Computed values

[PET-OMat-S (machine-learned potential)] orthorhombic N3 Nb1 Ta1 Zr1 (space group Imm2, No. 44): lowest optical phonon at the zone centre (negative if imaginary) = -120.3 cm⁻¹
[DFT-PBE] tetragonal Hf1 O8 Ti2 Zr1 (space group P422, No. 89): calculated band gap = 3.0 eV
[DFT-PBE] Rb2Zr2O5 (space group P4/mmm): calculated band gap = 2.0 eV
[DFT-PBEsol] layered hexagonal ScN (remark: doubtful): mean electronic relative permittivity = 8.320, long-wavelength refractive index (mean over directions) = 2.884 [lab value: ScN (Fm-3m): electronic permittivity = 8.3 (film, spectroscopic ellipsometry), refractive index = 2.46]
[MACE-MPA-0 (machine-learned potential)] orthorhombic As1 Ga1 In4 P4 (space group Imm2, No. 44): bulk modulus = 66 GPa
[DFT (LDA)] B2 CoFe (remark: doubtful: it includes the strain energy of another functional's geometry): formation energy = 0.0 eV per atom
[DFT-PBEsol] ZrGeO4 (space group Cmmm): calculated smallest direct gap = 1.345 eV
[WC] Ruddlesden–Popper Na2La2Ti3O10, at 4 GPa: mean electron effective mass = 0.56 electron masses
[r2SCAN+D4] trigonal ordered GaTe0.5Se0.5 (space group P-3m1, No. 164), -2.4% uniaxial strain along [0001]: energy relative to the unstrained cell = 1.459 meV/atom, uniaxial stress, positive in tension = -0.779 GPa
[DFT-PBE] tetragonal La1 N1 O1 Zn1 (space group P4/nmm, No. 129) (remark: doubtful: the cell is unstable against strain in DFT): elastic constant C11 = 152.7 GPa, elastic constant C12 = 59.36 GPa, elastic constant C13 = 58.82 GPa, elastic constant C33 = 145.0 GPa, elastic constant C44 = -16.59 GPa
[DFT-PBEsol] monoclinic Ga1 P1 Ru2 (space group P21, No. 4), -3% uniaxial strain along [001]: lattice constant a = 4.782 Å, lattice constant b = 4.804 Å, lattice constant c = 4.660 Å, density = 9.418 g/cm³, mean distance to the nearest neighbour = 2.333 Å, shortest distance from Ru to its first shell of neighbours = 2.289 Å
[DFT-PBEsol] monoclinic Ag1 Mo7 (space group C2/m, No. 12), +2% biaxial strain in the (001) plane, other dimensions held: mean distance to the nearest neighbour = 2.700 Å, shortest distance from Mo to its first shell of neighbours = 2.683 Å, longest distance from Mo to its first shell of neighbours = 3.255 Å
[DFT-PBEsol] orthorhombic ordered Ge0.5Si0.5O2 (space group Cmmm, No. 65), +2% biaxial strain in the (100) plane, other dimensions held: static dielectric constant = 14
[DFT-PBEsol] Ge3C (space group P-4m2): shear modulus (Hill average) = 62.92 GPa, Young's modulus (Hill average) = 157.6 GPa, elastic constant C11 = 185.4 GPa, elastic constant C12 = 66.23 GPa, elastic constant C13 = 71.83 GPa, elastic constant C33 = 165.5 GPa
[DFT (LDA)] hR6-CaSi2: density of states within about 0.2 eV of the Fermi level = 0.177 states/eV per atom
[PBE+U] cubic La1 Mg3 Mn4 O12 (space group Im-3, No. 204): volume = 10 Å³ per atom
[GFN1-xTB (tight binding)] rock-salt VN (remark: doubtful: the cell's symmetry or starting geometry may have kept it from a lower structure): volume = 8 Å³ per atom [lab value: volume = 8.79 Å³/atom (diffraction)]
[DFT-PBE] rhombohedral ordered AuGa0.25Al1.75 (space group R3m, No. 160) (remark: doubtful: it includes the strain energy of another functional's geometry): formation energy = -0.4 eV per atom
[WC] orthorhombic Al1 Ta1 (space group Cmmm, No. 65) (remark: doubtful: it includes the strain energy of another functional's geometry): formation energy = -0.2 eV per atom [lab value: Al1 Ta1 (phase not stated): formation enthalpy = -19.2 kcal/mol, or -0.416 eV/atom (298 K)]
[rev-vdW-DF2] SnGe3Se4 (space group Pm), -3.6% uniaxial strain along [010] (remark: doubtful: the result may have an error that comes from the set-up or the analysis): mean electron effective mass = 0.47 electron masses
[DFT-PBEsol] monoclinic Cl1 Mn2 N1 (space group Pm, No. 6): mean distance from the N site to its 4 nearest neighbours = 1.851 Å
[LAK] trigonal Ca1 Ga2 H2 (space group P-3m1, No. 164) (remark: doubtful: it includes the strain energy of another functional's geometry): formation energy = -0.4 eV per atom
[DFT-PBE] tetragonal Al3 As1 P2 (space group I-4m2, No. 119): lowest optical phonon at the zone centre (negative if imaginary) = 106.8 cm⁻¹, mean electronic relative permittivity = 8.577, long-wavelength refractive index (mean over directions) = 2.929
[DFT (LDA)] cubic Si (space group Pm-3m, No. 221): density of states within about 0.2 eV of the Fermi level = 0.426 states/eV per atom, mean Fermi velocity = 13.33 10⁵ m/s